| crystal | space group | case | method | remark | result | lab value |
|---|---|---|---|---|---|---|
| YPd3N2I2 | Cc | Te substituting for I (3-fold site), 1 in 8 | GGA-PBE | - | substitution energy 0.7 eV | - |
| ruthenium(IV) oxide | P4₂/mnm | Nᵢ⁰ center, +1% biaxial strain in the (001) plane, 24-atom supercell | GGA-PBEsol | - | largest shift of a host atom 0.987 Å | - |
| NiPt3Pd2Au2 | Fmm2 | - | revPBE | - | largest spin moment on one atom 0.860 μB | - |
| laffittite (AgAsHgS₃) | - | - | PET-OMat-S (machine-learned potential) | - | volume 24 Å³/atom | volume = 21.86 Å³/atom (diffraction) |
| wurtzite magnesium telluride(101̄0) slab | P6₃mc | slab thickness = 4.0 Å | PW91 | - | electron affinity 3.0 eV | - |
| cubic CoSe2 | Pa-3 | - | PET-OMat-S (machine-learned potential) | - | formation energy -0.3 eV/atom | formation enthalpy = -92.5 kJ/mol (298.15 K, from cell measurements at 343 to 431 K, electrochemical cell) |
| CuAu-I-type AsGa₂Sb | - | Al_{Ga} center, 1 out of 16 | GGA-PBE | - | computed gap between filled and empty levels 0.000 eV | - |
| Rb5CuSe3 | P31m | Sb substituting for Se, 1 in 9 | r²SCAN | - | net spin moment of the cell 1 μB; largest spin moment on one atom 0.172 μB | - |
| palladium silicide | P6̄2m | - | PET-OMAD-S (machine-learned potential) | - | volume 14 Å³/atom | volume = 13.94 Å³/atom (diffraction) |
| GeN₄Si₂ | Cc | C_{N} center (site 2 of 4), 1 out of 16 | MACE-MPA-0 (machine-learned potential) | - | substitution energy 2.3 eV | - |
| defect chalcopyrite zinc thiogallate | - | V_{Ga}⁰ center (site 2 of 2), supercell size: 35 atoms, reference: pure elements | r²SCAN | - | formation energy 5.8 eV | - |
| In3Ga3PAs5 | P3m1 | neutral Ga-on-In antisite (site 1 of 3), 36-atom cell | GGA-PBE | - | mean outward shift of the defect site's first shell of neighbours -0.137 Å; largest shift of a host atom 0.145 Å | - |
| LiZnSb | P63mc | (11-20) surface, 6.5 Å film | HSE06@PBE | - | electron affinity 3.9 eV | - |
| Co₂CuNi₂(001) slab | Immm | slab thickness = 12.4 Å | GGA-PBEsol | - | surface energy 2.9 J/m2 | - |
| Mo₃RbTe₃ | P6₃/m | Cs_{Rb} center, 1 out of 4 | GGA-PBEsol | - | substitution energy -0.1 eV | - |
| HfNi2Si2 | I4/mmm | (100) surface, 3.7 Å film | GGA-PBE | - | work function 4.4 eV | - |
| alpha-quartz SiO2 | P3221 | (0001) surface, 9.1 Å film | HSE06@PBE | - | computed band gap 5.6 eV | bulk SiO2 (P3121): band gap = 8.6 eV (XPS valence edge plus core-level electron energy loss onset) |
| Hf₄N₅Zr | Immm | O_{N} center (site 3 of 3), O doping level: 10% | r²SCAN | - | lattice constant a 3.205 Å; lattice constant b 4.524 Å; lattice constant c 16.02 Å; mean distance from the doped site to its 6 nearest neighbours 2.337 Å; change in volume per atom 0.133 % | - |
| HfO₈Zr₃ | Amm2 | - | GGA-PBE | doubtful | hole mass (harmonic mean over directions) 1.559 m_e | - |
| sodium hexafluoroarsenate(001) slab | Fm3̄m | slab thickness = 12.1 Å | GGA-PBEsol | - | mean distance to the nearest neighbour 1.823 Å; distance between the film's outermost nuclei 11.78 Å; shortest distance between two atoms 1.734 Å | - |
| COTi₂ | R3̄m | - | PBE+U | - | density of states within about 0.2 eV of the Fermi level 0.394 states/eV per atom | - |
| C₂SiTi(101̄0) slab | P6₃mc | slab thickness = 5.5 Å | PET-OMat-S (machine-learned potential) | - | surface energy 1.5 J/m2 | - |
| strontium hafnate | Pnma | P_{O} center (site 2 of 2), P doping level: 4.17% | GGA-PBEsol | - | net spin moment of the cell 1 μB; largest spin moment on one atom 0.306 μB | - |
| CNNbTa | Pm | - | GGA-PBE | - | density of states within about 0.4 eV of the Fermi level 0.400 states/eV per atom | - |
| Cd₅S₄Se₂Te₂Zn₃ | Cm | - | DFT-LDA | doubtful: it includes the strain energy of another functional's geometry | energy of mixing from Cd4S2SeTe and Zn4S2SeTe in the Pm structure 7.387 meV/atom | - |
| ilmenite-type magnesium metagermanate(0001) slab | R3̄ | slab thickness = 18.6 Å | DFT-LDA | doubtful: it includes the strain energy of another functional's geometry | surface energy 1.3 J/m2 | - |
| PbGe11 | P3m1 | - | r²SCAN | - | lattice constant a 4.065 Å; lattice constant c 20.30 Å | - |
| SSeSn(110) slab | Imma | slab thickness = 8.0 Å | PET-OMAD-S (machine-learned potential) | - | surface energy 0.3 J/m2 | - |
| PtSiZr(110) slab | F4̄3m | slab thickness = 4.3 Å | GGA-PBE | doubtful: it includes the strain energy of another functional's geometry | surface energy 1.9 J/m2 | - |
| barium disilicide | P6/mmm | - | GGA-PBEsol | - | density of states within about 0.4 eV of the Fermi level 0.526 states/eV per atom | - |
| Ge₅N₈Si | Pm | - | GGA-PBEsol | - | mean distance from Si to its 4 nearest neighbours 1.763 Å; mean distance from Ge to its 4 nearest neighbours 1.835 Å | - |
| HZO(010) slab | Pmmn | slab thickness = 7.1 Å | BLYP | - | computed band gap 3.5 eV | - |